DFT results

monoclinic Li$_3$V$_2$(PO$_4$)$_3$
functional: r²SCAN+U
mean atomic volume: 11 Å³ per atom
expt.: volume = 11.12 Å³/atom (diffraction)